Calculated properties

## tetragonal rubidium molybdenum ruthenium arsenide (RbMoRuAs2) in I-4m2, +2.4% strain along [110], no Poisson relaxation
GGA-PBEsol results
mean density of states in a window of roughly ±0.2 eV centred on E_F: 0.635 states/eV per atom

## B1 titanium carbide, (111)-plane biaxial strain: +3%
MEAM (force field) results
average volume per atom: 11 A^3/atom
experiment: unstrained TiC (Fm-3m): volume 10.13 Å³/atom (diffraction)

## orthorhombic ZnSnCTe in I212121, (001)-plane biaxial strain: -2%
GGA-PBE results
strain-induced change in total energy: 7.217 meV/atom
direction-averaged in-plane stress σ_ip (positive for tension): -2.613 GPa

## ThPt3 in Pm-3m
LDA results
bulk elastic modulus: 214 GPa

## GePH6F, sheet
r²SCAN results
remark: doubtful
ionization potential: 7.2 eV

## hexagonal molybdenum tantalum telluride (MoTaTe4) in P-6m2, (0001)-plane biaxial strain: +1%
rev-vdW-DF2 results
mean density of states in a window of roughly ±0.2 eV centred on E_F: 0.542 states/eV per atom
strain-induced change in total energy: 2.032 meV/atom
direction-averaged in-plane stress σ_ip (positive for tension): 1.339 GPa

## rhombohedral intermetallic W3Mo3Co7 in R3m
r²SCAN results
mean density of states in a window of roughly ±0.4 eV centred on E_F: 1.039 states/eV per atom
near-E_F spin polarization: -22.55 %
largest atomic spin magnetic moment: 1.870 μB

## CdSnO2 in P4mm, at 1 GPa
rev-vdW-DF2 results
average volume per atom: 17 A^3/atom

## FeBr2 (iron(II) bromide), sheet
LDA results
lowest Γ-point phonon frequency excluding acoustic modes (imaginary reported as negative): 99.35 1/cm

## tetragonal strontium titanium chromium oxide (Sr2TiCrO6) in P4/mmm, in the Sr2ZrCrO6 lattice
GGA-PBEsol results
calculated bandgap: 0.0 eV

## rhombohedral magnesium cadmium zinc oxide (MgCd2ZnO4) in R3m
LDA results
average volume per atom: 14 A^3/atom

## trigonal ruthenium cobalt nickel silicide (RuCoNiSi6) in P3m1, at a pressure of 4.5 GPa
optB86b-vdW results
mean density of states in a window of roughly ±0.2 eV centred on E_F: 0.347 states/eV per atom

## trigonal calcium silver gallium antimonide (CaAgGaSb2) in P3m1, (0001)-plane biaxial strain: +2%
GGA-PBEsol results
mean density of states in a window of roughly ±0.2 eV centred on E_F: 0.292 states/eV per atom
strain-induced change in total energy: 4.757 meV/atom
direction-averaged in-plane stress σ_ip (positive for tension): 1.517 GPa

## cubic HgI (mercurous iodide) in F-43m
r2SCAN+D3(BJ) results
mean density of states in a window of roughly ±0.2 eV centred on E_F: 0.818 states/eV per atom
average v_F: 3.623 10⁵ m/s
relative energy vs. the I4/mmm polymorph: 405.1 meV/atom

## cubic tungsten trioxide, (110)-plane biaxial strain: +0.8%
PET-OMat-S (machine-learned potential) results
average volume per atom: 15 A^3/atom
experiment: unstrained WO3 (P21/c): volume 13.24 Å³/atom (diffraction)

## Pt5NiGe2Si2 in Cm, -3% biaxial strain in the (001) plane
LDA results
average volume per atom: 14 A^3/atom

## monoclinic PtSTe in Cm
r²SCAN results
remark: doubtful: it includes the strain energy of another functional's geometry
heat of formation: -0.3 eV/atom

## wurtzite gallium phosphide in P63mc
LDA results
lowest Γ-point phonon frequency excluding acoustic modes (imaginary reported as negative): 74.04 1/cm

## monoclinic Co3Ni5Si3Ge in Pm, [001]–[100] shear strain: +2.25%
TPSS results
calculated bandgap: 0.0 eV

## hexagonal indium gallium aluminum selenide (In2GaAlSe6) in P-6m2
MACE-MPA-0 (machine-learned potential) results
Hill shear modulus: 13.57 GPa
Young's modulus E in the Hill approximation: 37.76 GPa
elastic modulus C11: 77.78 GPa
elastic modulus C12: 68.37 GPa
elastic modulus C13: 32.43 GPa
elastic modulus C33: 97.71 GPa

## monoclinic Mn2GeMoO7 in Cm
PBE+U results
largest atomic spin magnetic moment: 4.534 μB

## SnSi4C2Ge3 in Cm
GGA-PBE results
mean density of states in a window of roughly ±0.2 eV centred on E_F: 0.117 states/eV per atom

## orthorhombic InBi (indium bismuthide) in Pmmn, (001)-plane biaxial strain: -2%
GGA-PBEsol results
remark: without LO-TO splitting
highest optical phonon frequency at Γ: 133 1/cm

## BiGe2SbS5, sheet, in the InGe2SbS5 lattice
r²SCAN results
mean NN distance: 2.685 Å
thickness between the outermost atoms: 12.97 Å
average nearest-neighbor distance at the 6-coordinate Bi site: 2.831 Å